{"formula": "(1 1 0) Dy3 Ga1 O6 surface", "sg": "Cmc21, orthorhombic", "xc": "r2SCAN", "remark": "4f levels left out", "IP [eV]": 5.62}
{"formula": "Cd1 Cu2 S4 Ti1", "sg": "Pc, monoclinic", "xc": "r2SCAN", "net magnetic moment μ [Bohr magnetons per atom]": 0.00}
{"formula": "OsP2", "sg": "Cmce", "xc": "rev-vdW-DF2", "atomic volume [Å3/atom]": 14.5, "experiment": "OsP2 (Pnnm): volume = 14.64 Å³/atom (diffraction)"}
{"formula": "Nb2 Ti1", "sg": "P-3m1, trigonal", "xc": "PBEsol", "logarithmic average phonon frequency ω_log [meV]": 15.2, "defect-free London length λL [nm]": 58, "superconducting coherence length in the clean limit [nm]": 12, "superconducting gap anisotropy on the Fermi surface [%]": 17, "λep⟨(ħω)²⟩ [meV²]": 387}
{"formula": "S8 Ta3 Ti1", "sg": "P-3m1, trigonal", "xc": "r2SCAN, from the optical spectrum", "ωp,intra [eV]": 4.09}
{"formula": "Pb3O2Br2", "sg": "Pnma", "xc": "r2SCAN+rVV10", "theoretical lowest direct bandgap [eV]": 2.69}
{"formula": "Ag1 Ca2 O6 Ta1", "sg": "P21/m, monoclinic", "xc": "r2SCAN", "ΔHf [eV per atom]": -2.50}
{"formula": "Fe1 O3 Ti1", "sg": "Cc, monoclinic", "xc": "r2SCAN+U", "net magnetic moment μ [Bohr magnetons per atom]": 0.00}
{"formula": "N40 Ti23", "sg": "I4/mmm, tetragonal", "xc": "r2SCAN", "ΔHf [eV per atom]": -1.33}
{"formula": "(1 1 1) Au1 Hg2 O4 P1 surface", "sg": "Pbam, orthorhombic", "xc": "r2SCAN", "surface energy γ [J m-2]": 0.56}
{"formula": "Au1 O4 P1 Rb2", "sg": "Cc, monoclinic", "xc": "r2SCAN", "ΔHf [eV per atom]": -1.90}
{"formula": "ordered RbBr0.5Cl2.5", "sg": "P21/m, monoclinic", "xc": "r2SCAN+rVV10", "K0 [GPa]": 15}
{"formula": "SrGa2TiN4", "sg": "P3121", "xc": "r2SCAN", "K0 [GPa]": 152}
{"formula": "(0 0 1) La2 O5 S2 Ti2 surface", "sg": "I4/mmm, tetragonal", "xc": "r2SCAN", "surface energy γ [J m-2]": 0.30}
{"formula": "ordered WGe0.5Si1.5", "sg": "P4mm, tetragonal", "xc": "r2SCAN, with independent particles", "film k at 365 nm": 2.54, "Re(ñ) of the film at 365 nm": 4.56}
{"formula": "B3 Ca1 O7 Sc1", "sg": "P21, monoclinic", "xc": "r2SCAN", "remark": "without LO-TO splitting", "maximum zone-center phonon frequency (no LO-TO splitting) [cm-1]": 1164}
{"formula": "ordered W0.5Mo0.5O3", "sg": "P21/c, monoclinic", "xc": "r2SCAN+U", "high-frequency dielectric constant ε∞": 5.36, "frequency of the lowest Γ-point optical mode [cm-1]": 36, "top of the phonon spectrum at Γ with the LO–TO correction applied [cm-1]": 1052, "wavenumber of the lowest infrared-active vibration [cm-1]": 36}
{"formula": "B1 P3 V4", "sg": "P63/mmc, hexagonal", "case": "spin-orbit: if heavy", "xc": "isotropic Eliashberg theory in r2SCAN", "isotropic Eliashberg Tc (r2SCAN, SOC-corrected where applicable) [K]": 0.0}
{"formula": "As1 In1 Mg3 Se4 Zn1", "sg": "R3m, rhombohedral", "xc": "r2SCAN", "theoretical band gap [eV]": 1.24}
{"formula": "(1 0 0) Ir5 Li3 Ni1 Zn1 surface", "sg": "Cm, monoclinic", "case": "no spin", "xc": "r2SCAN", "surface energy γ [J m-2]": 1.81}
{"formula": "IrPtP4", "sg": "P21/c", "xc": "r2SCAN", "theoretical band gap [eV]": 0.55}
{"formula": "(0001) In7 N1 Nb2 surface", "sg": "R-3m, rhombohedral", "xc": "PBEsol", "surface energy γ [J m-2]": 0.37}
{"formula": "(1 0 2) Cu1 Nd1 Sb2 surface", "sg": "P4/nmm, tetragonal", "xc": "r2SCAN", "surface energy γ [J m-2]": 0.75}
{"formula": "P7 Rb2 Tl1", "sg": "P1, triclinic", "xc": "r2SCAN+rVV10", "K0 [GPa]": 16}